Hg6SiAs2S2F6 (P3m1); r²SCAN+rVV10; bulk modulus 23 GPa
NbPt3 (I4/mmm); r²SCAN; bulk modulus 274 GPa
ZrCoBi (F-43m); r²SCAN; bulk modulus 131 GPa
Ba2FeCu3As4 (barium iron copper arsenide) (P4_2/mcm); r²SCAN; bulk modulus 63 GPa
PdBi (P63/mmc); r²SCAN+rVV10; bulk modulus 106 GPa
ScPtP (Pnma); r²SCAN; bulk modulus 154 GPa
ZnBeSi2As4 (I-4); r²SCAN; bulk modulus 80 GPa
FeGa4 (P4/mmm); r²SCAN; bulk modulus 76 GPa
Na2LuBiTe4 (R-3m); r²SCAN+rVV10; bulk modulus 34 GPa
CuHg2Te2I (Cmc21); r²SCAN+rVV10; bulk modulus 35 GPa
CsCuHfSe2S (Cmcm); r²SCAN; bulk modulus 40 GPa
RuTeSe (P213); r²SCAN+rVV10; bulk modulus 136 GPa
intermetallic Y2ThNi2 (C2/m); r²SCAN; bulk modulus 67 GPa
LuTi30C31 (lutetium titanium carbide) (R-3); r²SCAN; bulk modulus 257 GPa
diamond cubic Si (Fd-3m); r²SCAN; bulk modulus 97 GPa [expt.: bulk modulus = 98 GPa (cubic diamond, 298 K)]
MgFe2O4 (magnesium iron oxide) (R-3m); r²SCAN+U+rVV10; bulk modulus 143 GPa [expt.: MgFe2O4 (spinel, Fd-3m): bulk modulus = 170.5 GPa (300 K, powder XRD equation of state)]
Mn8Co13Sb8 (manganese cobalt antimonide) (R3m); r²SCAN; bulk modulus 159 GPa
CoTi3O7 (P-1); r²SCAN; bulk modulus 187 GPa
Cs3GeTe3 (C2/c); r²SCAN+rVV10; bulk modulus 13 GPa
Ti4NbOs (C2/m); r²SCAN; bulk modulus 159 GPa
Zr6Co16Ge7 (Fm-3m); r²SCAN; bulk modulus 175 GPa
SrLa3Sb4 (strontium lanthanum antimonide) (Cmmm); r²SCAN+rVV10; bulk modulus 50 GPa
Y2BiN (yttrium bismuth nitride) (P4/nmm); r²SCAN; bulk modulus 76 GPa
AgGaTe2 (silver gallium telluride) (P-4m2); r²SCAN+rVV10; bulk modulus 49 GPa [expt.: AgGaTe2 (I-42d): bulk modulus = 41.21 GPa (powder)]